Calculated properties

1. SnS2 (space group Fd-3m), (001) surface, 5.2 Å film: PBE+D3 EA 4.55 eV; vs experiment: SnS2 (2H polytype, hexagonal layered, P-3m1): electron affinity 4.16 eV (single crystal, (001) face, 300 K, IPES and XPS secondary electron cut-off)
2. Zn2PCl, two-dimensional structure: PBE (remark: doubtful) EA 3.91 eV
3. GaAlO3(11-20) (space group R3c), slab thickness = 9.8 Å: PBE+D3(BJ) EA 4.74 eV
4. α-quartz SiO2(0001) (space group P3121), slab thickness = 5.5 Å: RPBE EA 4.63 eV; vs experiment: SiO2 (phase not stated): electron affinity 0.9 eV